Compound; Space group; System; Functional; Remark; Result; lab value
LuScSi (lutetium scandium silicide); I4/mmm; under biaxial strain of -2% in the (001) plane; CHGNet 0.3.0 (machine-learned potential); -; "E_strained − E_unstrained 5.684 meV/atom; half-trace of the in-plane stress tensor (compression negative) -2.219 GPa"; -
In1 N2 S1 Ti4; P-6m2; -; DFT (PBEsol); -; ΔEf -1.50 eV per atom; -
Ba2CuP2 (barium copper phosphide); Cmc2_1; -; HSEsol; -; calculated energy gap 0.00 eV; -
NbPt3 intermetallic; Pm-3m; uniaxially strained by -0.75% along [001]; r2SCAN+SOC; -; calculated energy gap 0.00 eV; -
Be1 Se1 Te2 Zn2; Imm2; -; HSE06 hybrid DFT; -; calculated minimum vertical band gap 2.484 eV; -
La2Ru3CoPb4; P-4m2; -; r2SCAN meta-GGA; -; "stiffness matrix element C33 139.7 GPa; stiffness matrix element C44 20.93 GPa; isotropic Poisson ratio (VRH) 0.375; longitudinal wave velocity of the polycrystalline aggregate 3.454 km s⁻¹; transverse sound velocity vt of the polycrystalline aggregate 1.545 km s⁻¹; Debye temperature derived from elastic moduli 181.7 K"; -
YFeIn intermetallic; C2/m; at 6 GPa; DFT (PBEsol); -; net magnetization 0.13 μB per atom; -
C16H10O4S10; P-1; -; PET-MAD-S 1.6+D3(BJ) (machine-learned potential); -; lowest zone-centre optic mode frequency (negative when imaginary) 38.67 cm^-1; -
Co2PtPd; P4/mmm; -; HSE06 hybrid DFT; -; calculated energy gap 0.00 eV; -
ordered Ba0.25Sr0.5Ca0.25MgCoGa2; I4/mmm; -; DFT (PBEsol); -; volume per atom 20.2 Å3/atom; -
TiCoP (titanium cobalt phosphide); F-43m; -; HSE06 hybrid DFT; -; calculated minimum vertical band gap 3.127 eV; -
Zn3NbAu4 intermetallic; P4/mmm; -; DFT-LDA; -; calculated energy gap 0.00 eV; -
ordered Sr0.5Ca1.5CoAgN; Fmmm; -; HSE06 hybrid DFT; -; incompressibility 74 GPa; -
LiICl2; P63/mmc; -; r2SCAN meta-GGA; -; volume per atom 27.0 Å3/atom; -
La4Ag2PbGa; R-3m; -; PET-OMat-S (machine-learned potential); without LO-TO splitting; top zone-centre optical mode 119 cm^-1; -
RuNiCoGa; F-43m; -; r2SCAN meta-GGA; -; volume per atom 12.2 Å3/atom; -
B-Ta2O5; C2/c; under biaxial strain of +1.5% in the (001) plane; HSE06 hybrid DFT; -; "lattice constant a 13.01 Å; b-axis length 4.947 Å; unit-cell parameter c 5.478 Å; ρ 8.564 g/cm^3; mean nearest-neighbour distance 1.898 Å; shortest center-to-vertex distance in the O coordination polyhedron 1.839 Å"; "Ta2O5 (C2/c): a = 12.785, b = 4.854, c = 5.528 Å (X-ray powder diffraction, on the paper's own axes); unstrained Ta2O5 (phase not stated): density = 8.24 g/cm³"
Mo2Ru3 intermetallic; P3m1; -; PET-OMAD-S (machine-learned potential); -; volume per atom 14.1 Å3/atom; -
NbS; P-6m2; -; optB88-vdW; -; volume per atom 16.0 Å3/atom; volume = 15.55 Å³/atom (diffraction)
CrPt5 intermetallic; P4/mmm; -; PET-OMat-S (machine-learned potential); -; volume per atom 14.9 Å3/atom; -
Na1 O12 Sb1 V4; P-1; +3% (001) biaxial strain, out-of-plane dimension fixed; r2SCAN meta-GGA; doubtful; directionally averaged hole effective mass (harmonic mean) 5.377 m₀; -
Ba1 H1 Na1 O1; P4/nmm; -; r2SCAN meta-GGA; doubtful; directionally averaged hole effective mass (harmonic mean) 1.508 m₀; -
VAg5 intermetallic; P2/m; at 3 GPa; r2SCAN meta-GGA; -; "maximum distance from V to its first-shell neighbors 2.881 Å; volume change -2.668 %"; -
TiMoN2; Pmm2; -; HSE06 hybrid DFT; -; calculated energy gap 0.00 eV; -
MgZn4S3Se2; Imm2; -; HSEsol+SOC; -; calculated energy gap 2.74 eV; -
Ni6PtGe4; P3m1; -; PET-OMat-S (machine-learned potential); -; volume per atom 13.4 Å3/atom; -
Mg1 O6 Sc2 Si1; R-3; -; HSE06 hybrid DFT; -; calculated energy gap 6.54 eV; -
CdHg2Te3 (cadmium mercury telluride); P-3m1; -; MACE-MPA-0 (machine-learned potential); without LO-TO splitting; top zone-centre optical mode 82 cm^-1; -
IrGe (iridium germanide); P2_13; -; MACE-MPA-0 (machine-learned potential); -; incompressibility 214 GPa; -
ordered Cu2Zn0.5Hg0.5GeSSe3; Cm; under biaxial strain of +1.5% in the (001) plane; GAM; -; volume per atom 24.3 Å3/atom; -
ordered ZrMo1.5W0.5O8; P1; under biaxial strain of -0.5% in the (001) plane; r2SCAN meta-GGA; -; calculated energy gap 3.37 eV; -
MnO2 (manganese oxide); Pnnm; -; WC; -; "electronic DOS in a window of about ±0.2 eV centered on the Fermi energy 0.216 states/eV per atom; maximum atom-resolved spin moment 2.305 μB"; MnO2 (P42/mnm): ordered moment = 2.34 μB (for Mn)